First-principles data

Within GGA-PBEsol, the Co4Rh(10-11) surface in R-3m, no. 166 (8.8-Å-thick slab) is found to have a work function Φ of 4.7 eV.

Within r²SCAN, InGa4P2As3 in I-4m2 is found to have a formation energy per atom of -0.4 eV atom⁻¹.

rock-salt ZrN in Fm-3m was studied in DFT-LDA, where its density of states within about 0.4 eV of the Fermi energy equals 0.322 states/eV per atom.

Within DFT-LDA, a platinum-on-silver substitution in AgInY4 in P4/mmm, no. 123 (substitution level 1/4) is found to have a density of states within about 0.4 eV of the Fermi energy of 1.217 states/eV per atom.

The (010) surface of YScGe2 in Pmc21 (11.1 Å film) was studied in GGA-PBEsol, where its work function Φ equals 3.5 eV.

Within HSEsol, the AlInS2(100) surface in C2, no. 5 (10.0-Å-thick slab) is found to have a computed band-gap energy of 1.9 eV.

Ag substituting for Ru (site 2 of 3) in Ru3Co6Cu5 in P3m1 (16.7% Ag) was studied in r²SCAN (remark: doubtful: the cells may be in different spin or electronic states, so their differences needn't come from the stated change), where its total spin moment per cell equals 22.29 Bohr magnetons.

The neutral copper interstitial in Br6GeSbTl in P312, no. 149 (supercell size: 27 atoms) was studied in GGA-PBEsol (remark: doubtful: the moment doesn't fit the electron count, so bands are partly filled on this k-mesh), where its total spin moment per cell equals 0.500 Bohr magnetons and its maximum site-projected spin moment equals 0.053 Bohr magnetons.

Within MGGAC, CaHf3N4 in P63/mmc, no. 194 is found to have a density of states within about 0.4 eV of the Fermi energy of 0.232 states/eV per atom.

A (10-11) slab of SrTiO3 (strontium titanate) in R-3, no. 148 (17.8-Å-thick slab) was studied in MS0, where its ionisation energy equals 4.6 eV. Measurements on SrTiO3 (cubic perovskite, Pm-3m) find an ionisation energy of 7.5 eV ((001) face, photoelectron spectroscopy).

Within TASK, a bismuth-on-silicon substitution (site 2 of 5) in Si5Sn2 in C2/m, no. 12 (substitution level 1/30) (remark: doubtful) is found to have a total spin moment per cell of 0.250 Bohr magnetons and a maximum site-projected spin moment of 0.024 Bohr magnetons.

A 2D sheet of S2Se3TeZr3 in Cm, no. 8 (2-layer) was studied in r2SCAN+D3(BJ), where its ionisation energy equals 5.4 eV.

Within SOGGA, the Hf2N3Sc(10-10) surface in P-3m1, no. 164 (13.7-Å-thick slab) is found to have a density of states within about 0.2 eV of the Fermi energy of 0.304 states/eV per atom.

A tin-on-bismuth substitution in a sheet of Bi2MgTe4 (substitution level 1/8) was studied in r²SCAN, where its cell parameter a equals 4.352 Å, its thickness d from the bottommost to the topmost atom equals 10.93 Å, its average nearest-neighbor distance at the 6-coordinate dopant site equals 3.118 Å and its ΔA_atom/A_atom equals -0.610 %.

Within GGA-PBEsol, neutral copper on the silver site (site 2 of 2) in Ag3Au12Cu in P4/mmm, no. 123 (supercell size: 32 atoms) is found to have a density of states within about 0.4 eV of the Fermi energy of 0.291 states/eV per atom.

Within PET-OMat-S+D3(BJ) (machine-learned potential), HgBr2 (mercuric bromide) in P-3m1, no. 164 is found to have a volume per atom of 30 A^3/atom. Measurements on HgBr2 (Cmc21) find a volume of 32.73 Å³/atom (diffraction).

Within r²SCAN, a tin-on-lead substitution in Na2Pb2S3 in P-1, no. 2 (substitution level 1/10) is found to have a cell parameter a of 4.326 Å, a b of 7.059 Å, a c lattice constant of 7.331 Å, an average nearest-neighbor distance at the 5-coordinate dopant site of 2.941 Å and a ΔV_atom/V_atom of -0.051 %.

Within HISS, an indium-on-gallium substitution in Ga2MnO8Sb in Cmmm, no. 65 (substitution level 1/4) is found to have a total spin moment per cell of 4 Bohr magnetons.

Within r2SCAN+D3(BJ), Mo3SSe6TeV in Pm, no. 6 is found to have a crystallographic density Dx of 6.504 g/cc, a ⟨dNN⟩ of 2.489 Å, a cell parameter a of 5.746 Å, a b of 3.319 Å, a c lattice constant of 13.02 Å and a ∠(a, c) of the conventional cell of 90.47 deg.

Within SCAN, a rhenium-on-silicon substitution in 3C-silicon carbide in F-43m, no. 216 (substitution level 1/27) (remark: doubtful: the moment doesn't fit the electron count, so bands are partly filled on this k-mesh) is found to have a total spin moment per cell of 2.334 Bohr magnetons and a maximum site-projected spin moment of 1.548 Bohr magnetons.

Within r²SCAN, the neutral boron interstitial in CN4NbZr4 in R-3m, no. 166 (supercell size: 30 atoms) is found to have a density of states within about 0.4 eV of the Fermi energy of 0.302 states/eV per atom.

Within SevenNet-l3i5 (machine-learned potential), Al5CoNi2Ru2 in P4/mmm, no. 123 is found to have a Voigt–Reuss–Hill shear modulus of 66.92 GPa, a Young's modulus E in the Hill approximation of 179.4 GPa, a C11 of 269.8 GPa, a C12 of 155.8 GPa, a C13 of 141.4 GPa and a C33 of 274.4 GPa.

Al8Ir2Rh in Immm, no. 71 was studied in DFT-LDA (remark: doubtful: it includes the strain energy of another functional's geometry), where its formation energy per atom equals -0.7 eV atom⁻¹.

A neutral Mn-on-Ga antisite in Hf2Mn3Ga in R-3m (24-atom cell) was studied in GGA-PBEsol (remark: doubtful), where its total spin moment per cell equals 1.022 Bohr magnetons.